First-principles data

Measurements on MgGa2S4 (C2/c) find a volume of 20.81 Å³/atom (diffraction). We ran r²SCAN+rVV10 on MgGa2S4 (magnesium thiogallate) (space group I-4) and found that its average volume per atom is 22 Å3/atom.
When GdBi3Fe4O12 (space group Pm) is calculated with r²SCAN+U, the average volume per atom is 12 Å3/atom.
We ran r2SCAN meta-GGA on Y2CoRu3 (space group R-3m) and found that its average volume per atom is 17 Å3/atom.
We ran r2SCAN meta-GGA on AlAs2Na3 (space group Ibam) and found that its average volume per atom is 24 Å3/atom.
When Cu2O3Sr (space group Cmmm) is calculated with r2SCAN meta-GGA, the average volume per atom is 13 Å3/atom.
We ran r2SCAN meta-GGA on NbVCo (space group Amm2) and found that its average volume per atom is 14 Å3/atom.
We ran r2SCAN meta-GGA on Au2InRh (space group P4/mmm) and found that its average volume per atom is 17 Å3/atom.
We ran r2SCAN meta-GGA on NbFeB3 (space group Cmcm) and found that its average volume per atom is 9 Å3/atom.
We ran r2SCAN meta-GGA on C2SbTh2 (space group C2/c) and found that its average volume per atom is 22 Å3/atom.
As measured, DyMg (Pm-3m) has a volume of 27.13 Å³/atom (diffraction). We ran r2SCAN meta-GGA on CsCl-type DyMg and found that its average volume per atom is 27 Å3/atom.
When AlCuSeTe (space group Cc) is calculated with r²SCAN+rVV10, the average volume per atom is 24 Å3/atom.
We ran r²SCAN+U on NiO4V (space group C2/c) and found that its average volume per atom is 11 Å3/atom.